First-principles data

With DFT-HSE06, we obtain for YAsO4 (I41/a, tetragonal) (fixed ScAsO4 cell) a min. optical phonon freq. at Γ (imag. as negative) of 163.4 cm⁻¹.
With PET-OMat-S (machine-learned potential), we obtain for PdAuIn2 (P-3m1) a polycrystalline shear modulus in the Voigt-Reuss-Hill approximation of 12.76 GPa, a Hill-averaged Young's modulus of 36.12 GPa, an elastic tensor component C11 of 74.13 GPa, an elastic tensor component C12 of 67.32 GPa, an elastic tensor component C13 of 55.93 GPa and an elastic tensor component C33 of 150.9 GPa.
With DFT-HSE06, we obtain for Cs2ZnF4 (I4/mmm) a min. optical phonon freq. at Γ (imag. as negative) of 60.02 cm⁻¹.
Calculations on Pt6Fe3Sc2Zr (C2/m, monoclinic) with SCAN+rVV10 (remark: doubtful: it includes the strain energy of another functional's geometry) yield a heat of formation of -0.98 eV per atom.
Calculations on L12 Pd3Sn (Pm-3m) with HISS yield a min. optical phonon freq. at Γ (imag. as negative) of 101.6 cm⁻¹.
With DFT (LDA), we obtain for AlAgSiSe4 (I-4, tetragonal) a conduction-band effective mass of 0.24 mₑ.
With PBEsol+DMFT, we obtain for FeNiP (P-62m) (+5.4% shear strain between [11-20] and [0001]) a max. long-lived d moment (PM state) of 1.179 μ_B, a largest instantaneous d-shell moment m_inst of 2.030 μ_B and a quasiparticle mass enhancement of 2.782.
With rev-vdW-DF2, we obtain for CaSrNBr (P2/m, monoclinic) a conduction-band effective mass of 0.26 mₑ.
With DFT-HSE06, we obtain for Al3AsSb2 (I-4m2, tetragonal) (-1.2% isotropic strain within the (001) plane) a calculated band gap Eg of 1.62 eV.
Calculations on Ni4Pt3Co (P4/mmm, tetragonal) with MACE-MPA-0 (machine-learned potential) yield an elastic tensor component C44 of 112.8 GPa, a Hill-averaged Poisson ratio of 0.325, a polycrystalline longitudinal sound velocity of 4.878 km/s, a polycrystalline shear wave velocity of 2.481 km/s and a Debye temperature from elastic constants of 352.6 K.
With DFT-PBEsol, we obtain for NaLaTe2 (R-3m) an elastic tensor component C13 of 18.94 GPa, an elastic tensor component C33 of 35.67 GPa, an elastic tensor component C44 of 15.91 GPa, a Hill-averaged Poisson ratio of 0.265, a polycrystalline longitudinal sound velocity of 3.116 km/s and a polycrystalline shear wave velocity of 1.761 km/s.
Calculations on ZnLa2Ge (Fm-3m, cubic) with DFT-PBEsol yield an elastic tensor component C44 of 36.01 GPa, a direction-averaged Drude plasma frequency of 3.797 eV, a direction-averaged ρλ of 17.95 10⁻¹⁶ Ω m², a Hill-averaged Poisson ratio of 0.314, a polycrystalline longitudinal sound velocity of 3.728 km/s and a polycrystalline shear wave velocity of 1.943 km/s.
Calculations on MgZr2Rh (P4mm) (at 1.5 GPa) with DFT-HSE06 yield a min. optical phonon freq. at Γ (imag. as negative) of 130.5 cm⁻¹.
Calculations on IrBaAs2 (R-3m, rhombohedral) with N12 (remark: doubtful: it relaxed to a cell whose proportions differ from the given one's by over 8%) yield a heat of formation of -0.67 eV per atom.
Calculations on Fe6PbSi (P4/mmm) with DFT-PBEsol yield a bulk modulus K of 189 GPa.
Calculations on ZnIrBa2O6 (Fm-3m, cubic) (at p = 3 GPa) with DFT-PBEsol (remark: not the ground state; doubtful: two programs disagree under PBEsol) yield a density of states within about 0.2 eV of the Fermi energy of 0.400 states/eV per atom and a maximum local spin moment of 1.068 μ_B.
With DFT-HSE06, we obtain for VTlK2Se4 (I-42m, tetragonal) (under uniaxial strain of +2% in the [001] direction) (remark: without LO-TO splitting) a highest-frequency Γ mode without LO–TO splitting of 378 cm⁻¹.
Calculations on Bi2SnZnK2 (P3m1, trigonal) with DFT-r2SCAN yield a min. optical phonon freq. at Γ (imag. as negative) of 13.62 cm⁻¹.
With DFT-HSE06, we obtain for HgNaLiF6 (P312, trigonal) a V/N of 13.1 A^3/atom.
With DFT-HSE06, we obtain for CSi2Ge3 (Imm2, orthorhombic) a V/N of 17.8 A^3/atom.
With DFT-r2SCAN, we obtain for NiPtLaSi (R3m, rhombohedral) (fixed LaPtNiAl cell) a basal-plane resistivity due to electron-phonon scattering at 300 K of 13.91 micro-ohm cm, a c-axis ρe-ph at 300 K of 53.93 micro-ohm cm, an electron-phonon coupling constant λ of 0.400 and an electronic MFP λe (T = 300 K) of 7.332 nm.
Calculations on K3CsS2 (P-4m2, tetragonal) with DFT-r2SCAN yield a calculated Eg (direct) of 2.545 eV.
With DFT-PBEsol, we obtain for Ag3AsSe4 (P-43m) a polycrystalline longitudinal sound velocity of 3.498 km/s, a polycrystalline shear wave velocity of 1.333 km/s and a Debye temperature from elastic constants of 153.4 K.
Calculations on ScAlN2 (P-4m2) with DFT-HSE06 yield a calculated Eg (direct) of 4.194 eV.
With DFT-r2SCAN, we obtain for In2CuAgSeS3 (P1, triclinic) a density ρ of 5.061 g cm⁻³, a mean distance to the closest neighbouring atom of 2.400 Å, an a of 5.728 Å, a length of lattice vector b of 5.748 Å, a unit-cell parameter c of 6.999 Å and an average distance between Se and its 4 nearest neighbours of 2.582 Å.
Calculations on Ta3ZrVN5 (P3m1) with DFT-PBEsol yield a heat of formation of -1.33 eV per atom.
With DFT-HSE06, we obtain for V2Ag3Zn (P4/mmm) (remark: not the ground state; doubtful) a calculated band gap Eg of 0.00 eV.
When RbLiBr2 (Cmcm) at ambient pressure is measured, the volume is 31.56 Å³/atom (diffraction). With MACE-MPA-0 (machine-learned potential), we obtain for RbLiBr2 (Immm) (at 1.5 GPa) a V/N of 30.5 A^3/atom.
Calculations on V2HfS3Se3 (P3m1, trigonal) with PBEsol+SOC yield a calculated band gap Eg of 0.00 eV.
With DFT (LDA), we obtain for Ni2MgSi2 (I4/mmm, tetragonal) a density of states within about 0.2 eV of the Fermi energy of 0.471 states/eV per atom.
Calculations on NbSr2O4 (I4/mmm, tetragonal) with DFT-PBEsol (remark: without LO-TO splitting) yield a highest-frequency Γ mode without LO–TO splitting of 635 cm⁻¹.
With DFT-r2SCAN, we obtain for SnGe5 (P3m1, trigonal) (at p = 6 GPa) a V/N of 23.0 A^3/atom.